| Formula | Symmetry | Case | Functional | Remark | Result | experimental value |
|---|---|---|---|---|---|---|
| tetragonal ordered Mg0.5Cd0.5Te | No. 115 | - | DFT-PBEsol | - | density 4.809 g/cm3; mean nearest-neighbor separation 2.794 Å; lattice constant a 4.582 Å; unit-cell parameter c 6.444 Å; mean distance between the cadmium site and the 4 closest atoms 2.815 Å | - |
| rock-salt SnS | Fm-3m | - | DFT-PBE | - | density 5.031 g/cm3; mean nearest-neighbor separation 2.919 Å; lattice constant a 5.839 Å; mean distance between the tin site and the 6 closest atoms 2.919 Å | a = 5.8 Å (diffraction); SnS (orthorhombic, Pnma): density 5.08 g/cm³ |
| hexagonal LaGa2 | No. 191 | - | DFT-PBEsol | - | density 6.684 g/cm3; mean nearest-neighbor separation 2.743 Å; lattice constant a 4.272 Å; unit-cell parameter c 4.376 Å; mean distance between the lanthanum site and the 12 closest atoms 3.297 Å | a = 4.313, c = 4.415 Å (diffraction) |
| trigonal ScTaInC | No. 164 | P3m1-ordered, unlike-pair fraction 0% | DFT-PBEsol | - | density 8.871 g/cm3; mean nearest-neighbor separation 2.419 Å | - |
| monoclinic ordered GaSe0.25S0.75 | No. 6 | - | DFT-PBEsol | - | density 4.094 g/cm3; mean nearest-neighbor separation 2.338 Å; b-axis length 3.679 Å; unit-cell parameter c 9.280 Å; β (conventional cell) 90.73 degrees; mean distance between the gallium site and the 4 closest atoms 2.381 Å | - |
| rhombohedral GeGa2Se2Te2 | No. 166 | - | rVV10 | - | density 5.761 g/cm3; mean nearest-neighbor separation 2.737 Å; lattice constant a 3.941 Å; unit-cell parameter c 40.20 Å; mean distance between the gallium site and the 3 closest atoms 2.743 Å | - |
| tetragonal NaAlSi2N4 | No. 82 | - | DFT-PBE | - | density 3.174 g/cm3; mean nearest-neighbor separation 1.840 Å; lattice constant a 4.562 Å; unit-cell parameter c 8.153 Å; mean distance between the sodium site and the 4 closest atoms 2.193 Å | - |
| tetragonal HgSnS2 | No. 99 | - | rev-vdW-DF2 | - | density 6.441 g/cm3; mean nearest-neighbor separation 2.639 Å; lattice constant a 5.117 Å; unit-cell parameter c 3.775 Å; mean distance between the mercury site and the 4 closest atoms 2.564 Å | - |
| In | I4/mmm | - | DFT-PBE | - | density 6.960 g/cm3; mean nearest-neighbor separation 3.348 Å | density 7.31 g/cm³ (distorted ccp) |
| cubic ZnAl | No. 227 | - | DFT-r2SCAN | - | density 4.853 g/cm3; mean nearest-neighbor separation 2.738 Å; lattice constant a 6.323 Å; mean distance between the zinc site and the 8 closest atoms 2.738 Å | - |
| trigonal LaYFe2O6 | No. 164 | - | DFT-PBEsol | not the ground state | density 5.559 g/cm3; mean nearest-neighbor separation 1.980 Å; lattice constant a 3.715 Å; unit-cell parameter c 10.88 Å; mean distance between the iron site and the 2 closest atoms 1.811 Å | - |
| Sn3Sb2 | Pn-3m | +1% biaxial strain in the (001) plane | DFT-PBEsol | - | density 5.652 g/cm3; mean nearest-neighbor separation 3.059 Å; shortest Sb–X distance (X in the first shell) 3.059 Å; first-shell Sb bond distance (max.) 3.059 Å; (001) out-of-plane strain -1.744 % | - |
| AgAuHgSiSe4 | I-4 | - | DFT (LDA) | doubtful | density 7.220 g/cm3 | - |
| Sn2GeSb | Cm | - | DFT-PBEsol | - | density 7.153 g/cm3; mean nearest-neighbor separation 2.820 Å; lattice constant a 6.379 Å; b-axis length 5.756 Å; unit-cell parameter c 6.263 Å; β (conventional cell) 119.3 degrees | - |
| zinc-blende LiCl | - | - | DFT-PBEsol | - | density 1.749 g/cm3; mean nearest-neighbor separation 2.356 Å; lattice constant a 5.440 Å; mean distance between the lithium site and the 4 closest atoms 2.356 Å | LiCl (cubic, Fm-3m): density 2.07 g/cm³ (298 K) |
| cubic double perovskite Ba2BiTaO6 | - | biaxially strained by -0.8% in the (001) plane | DFT-PBE | - | density 7.821 g/cm3; mean nearest-neighbor separation 2.239 Å; shortest Ta–X distance (X in the first shell) 1.992 Å; first-shell Ta bond distance (max.) 2.009 Å; (001) out-of-plane strain 0.436 % | - |
| hexagonal W4AlC3 | No. 194 | - | DFT-PBE | - | density 13.73 g/cm3; mean nearest-neighbor separation 2.225 Å; lattice constant a 3.063 Å; unit-cell parameter c 23.77 Å; mean distance between the W site and its first-shell neighbors 2.165 Å | - |
| trigonal NbReS3Te | No. 156 | - | PBE+D3(BJ) | - | density 7.425 g/cm3; mean nearest-neighbor separation 2.480 Å; lattice constant a 3.278 Å; unit-cell parameter c 12.08 Å; mean distance between the rhenium site and the 3 closest atoms 2.375 Å | - |
| SiC7 | P-43m | +2.4% biaxial strain in the (001) plane | DFT-PBE | - | density 3.239 g/cm3; mean nearest-neighbor separation 1.651 Å; shortest C–X distance (X in the first shell) 1.627 Å; first-shell C bond distance (max.) 1.783 Å; (001) out-of-plane strain -0.946 % | - |
| tetragonal Nb5Si3 | No. 140 | - | DFT-PBE | - | density 7.027 g/cm3; mean nearest-neighbor separation 2.573 Å; lattice constant a 6.598 Å; unit-cell parameter c 11.92 Å; mean distance between the Si site and its first-shell neighbors 2.667 Å | density 7.2 g/cm³ (α), a = 6.57 Å (α, tetragonal) |
| orthorhombic HfZrNbN3 | No. 44 | - | DFT-PBEsol | - | density 9.988 g/cm3; mean nearest-neighbor separation 2.213 Å; lattice constant a 3.158 Å; b-axis length 4.464 Å; unit-cell parameter c 9.542 Å; mean distance between the zirconium site and the 6 closest atoms 2.257 Å | - |
| SnC2 | P-3m1 | - | DFT-PBEsol | - | density 6.108 g/cm3; mean nearest-neighbor separation 1.680 Å; lattice constant a 3.308 Å; unit-cell parameter c 8.187 Å; mean distance between the tin site and the 3 closest atoms 2.120 Å | - |
| hcp Ir | No. 194 | - | DFT-PBEsol | - | density 22.56 g/cm3; mean nearest-neighbor separation 2.707 Å; lattice constant a 2.722 Å; unit-cell parameter c 4.408 Å; mean distance between the iridium site and the 12 closest atoms 2.715 Å | Ir (cubic, Fm-3m): density 22.5 g/cm³ |
| tetragonal NbTiO4 | No. 119 | - | DFT-PBE | - | density 4.523 g/cm3; mean nearest-neighbor separation 2.004 Å; lattice constant a 3.922 Å; unit-cell parameter c 9.777 Å; mean distance between the titanium site and the 6 closest atoms 2.018 Å | - |
| orthorhombic W3S8 | No. 65 | - | DFT-PBE | - | density 5.858 g/cm3; mean nearest-neighbor separation 2.349 Å; lattice constant a 7.801 Å; b-axis length 12.65 Å; unit-cell parameter c 4.641 Å; mean distance between the S site and its first-shell neighbors 2.466 Å | - |
| ε-FeSi | No. 198 | uniaxial strain ε = +1.6% along [001] | DFT-PBE | - | density 6.287 g/cm3; mean nearest-neighbor separation 2.281 Å; shortest Fe–X distance (X in the first shell) 2.281 Å; first-shell Fe bond distance (max.) 2.748 Å; average lateral strain -0.404 % | unstrained FeSi (P213): density 6.1 g/cm³ (300 K) |
| trigonal CdZn2S3 | No. 156 | - | DFT-PBEsol | - | density 4.483 g/cm3; mean nearest-neighbor separation 2.347 Å; lattice constant a 3.882 Å; unit-cell parameter c 9.631 Å; mean distance between the sulfur site and the 4 closest atoms 2.391 Å | - |
| hexagonal InB5N6 | No. 187 | - | PBE+D3(BJ) | - | density 3.108 g/cm3; mean nearest-neighbor separation 1.628 Å; lattice constant a 2.819 Å; unit-cell parameter c 19.63 Å; mean distance between the indium site and the 3 closest atoms 1.628 Å | - |
| trigonal Zr2HfC3 | No. 164 | - | DFT-PBE | - | density 8.524 g/cm3; mean nearest-neighbor separation 2.340 Å; lattice constant a 3.316 Å; unit-cell parameter c 8.121 Å; mean distance between the hafnium site and the 6 closest atoms 2.331 Å | - |
| orthorhombic Y3ScO6 | No. 36 | - | DFT-r2SCAN | - | density 5.012 g/cm3; mean nearest-neighbor separation 2.135 Å; lattice constant a 8.912 Å; b-axis length 10.94 Å; unit-cell parameter c 5.540 Å; minimum nearest-neighbour distance for Sc 1.984 Å | - |
| rock-salt TiN | Fm-3m | - | DFT-PBEsol | - | density 5.532 g/cm3; mean nearest-neighbor separation 2.102 Å; lattice constant a 4.204 Å; mean distance between the titanium site and the 6 closest atoms 2.102 Å | density 5.4 g/cm³ (cubic (fcc)), a = 4.239 Å (293 K) |
| GeSc2Se2Te2 | I-4m2 | - | DFT-PBEsol | - | density 5.358 g/cm3; mean nearest-neighbor separation 2.768 Å; lattice constant a 5.591 Å; unit-cell parameter c 11.42 Å; mean distance between the scandium site and the 6 closest atoms 2.789 Å | - |